Calculated properties

compound, space group, case, measured, theory, remark, result
titanium vanadium oxide TiVO4, "I41md, tetragonal", "(110) face, thickness t = 11.4 Å", -, r2SCAN meta-GGA, -, calculated E_gap 0.21 eV
tin platinum oxide SnPtO4, "C2/m, monoclinic", -, -, sX-LDA, -, calculated E_gap 3.82 eV
HgZn5S3Se3, "Pm, monoclinic", "substitutional chlorine impurity at the sulfur site (next to 2 Hg and 2 Zn), on 1 of 6 sublattice sites", -, DFT (PBEsol), -, substitution energy E_sub 0.75 eV
scandium molybdenum carbide ScMoC2, "P63/mmc, hexagonal", -, -, DFT (PBEsol), -, incompressibility 258 GPa
GaAlN2, -, "(010) film, about 8 Å thick, with B for the outermost Ga", -, DFT (PBEsol), -, VBM depth below vacuum 5.18 eV
Sr-Mg-Sn compound SrMg2Sn2, "P4/nmm, tetragonal", "(100) face, thickness t = 7.1 Å", -, MS-PBEl, doubtful: it includes the strain energy of another functional's geometry, surface formation energy 0.60 J/m2
Ag-Al compound Ag4Al3, -, "(100)-oriented slab, ~11 Å slab cut parallel to {211} of the cubic parent structure, with Hg occupying the outermost Ag sites", -, HSE06 hybrid DFT, -, workfunction 4.39 eV
mercury sulfide HgS, "Pnma, orthorhombic", -, "HgS (β, F-43m): electron mass 0.028 m_e", mBJ, -, electron effective mass 0.60 m_e
Cs3RbPt2Bi4, Amm2, -, -, r2SCAN meta-GGA, -, electron effective mass 0.26 m_e
magnesium yttrium cobalt oxide MgY2CoO6, "R-3, rhombohedral", "(11-20) face, thickness t = 5.4 Å", -, r2SCAN meta-GGA, -, electron affinity 5.30 eV
Zn2Ga2N2SO, "Pm, monoclinic", -, -, DFT (PBEsol), doubtful: the gap is so narrow that the bands may be inverted, harmonic mean of the directional hole effective masses 0.306 m_e
Ga3PAs2, "C2221, orthorhombic", "(110) face, thickness t = 15.9 Å", -, HSE06 hybrid DFT, -, calculated E_gap 1.54 eV
fluorite-type PtSn2, Fm-3m, "In substituting for Pt, 1 in 8", -, HSE06 hybrid DFT, doubtful, D(E) averaged from about 0.4 eV below to about 0.4 eV above E_F 0.396 states/eV per atom
Hf-Zr-Cu compound HfZr2Cu, "P4/mmm, tetragonal", -, -, WC+SOC, -, D(E) averaged from about 0.2 eV below to about 0.2 eV above E_F 0.816 states/eV per atom; average v_F 2.688 10⁵ m/s
GeS2, "Fdd2, orthorhombic", "(010) face, thickness t = 9.4 Å", -, HISS, -, calculated E_g (direct) 3.224 eV
Sc-Ir-Ga compound ScIr2Ga4, "R-3m, rhombohedral", -, -, DFT (PBEsol), -, D(E) averaged from about 0.4 eV below to about 0.4 eV above E_F 0.453 states/eV per atom
Sc-Rh-In-Ga compound Sc4RhInGa2, "R-3m, rhombohedral", "(10-10) face, thickness t = 6.8 Å", -, r²SCAN+SOC, -, D(E) averaged from about 0.2 eV below to about 0.2 eV above E_F 0.660 states/eV per atom
BaAlSiF, P4/nmm, -, -, HSE12+SOC, "doubtful: the k-mesh, or the interpolation on it, may be too coarse", calculated E_gap 0.23 eV
cerium cobalt germanide CeCoGe3, "I4mm, tetragonal", "(100) face, thickness t = 8.5 Å", -, DFT (PBEsol), -, mean NN distance 2.431 Å; slab thickness between the outermost nuclei 6.678 Å; minimum atomic pair distance r_min 2.226 Å
actinium copper oxide Ac2Cu2O5, "C2/m, monoclinic", "(100) face, thickness t = 12.7 Å", -, DFT (PBEsol), -, calculated E_gap 0.00 eV
W-Fe-Ni compound WFe2Ni, "I-4m2, tetragonal", "(100) face, thickness t = 3.6 Å", -, PBEsol+SOC, -, workfunction 4.63 eV
chalcopyrite CdGeAs2, -, -, band gap 0.57 eV, TPSSh, -, calculated E_gap 0.34 eV
gallium telluride Ga2Te5, "I4/m, tetragonal", -, -, DFT (PBEsol), -, harmonic mean of the directional hole effective masses 0.297 m_e; Hill shear modulus 19.90 GPa; E_Hill 46.18 GPa; single-crystal elastic constant C11 49.79 GPa; single-crystal elastic constant C12 1.88 GPa; single-crystal elastic constant C13 9.63 GPa
Bi3Te2Se, "P-3m1, trigonal", "neutral vacant tellurium site (site 2 of 2), 36-atom supercell, elemental reference states", -, optB88-vdW, doubtful: it includes the strain energy of another functional's geometry, ΔE_f 1.59 eV